First-principles data

[SevenNet-0+D3(BJ) (machine-learned potential)] monoclinic Bi4Sb2Se4Te5 (Cm): volume per atom = 30.6 Å3/atom
[PBEsol] MnP-type VS: volume per atom = 13.0 Å3/atom; vs experimental value: volume 14.11 Å³/atom (diffraction)
[PBEsol] L12 NbRu3: volume per atom = 14.3 Å3/atom
[PET-OMat-S (machine-learned potential)] TiMoAl2 (Imm2): volume per atom = 15.7 Å3/atom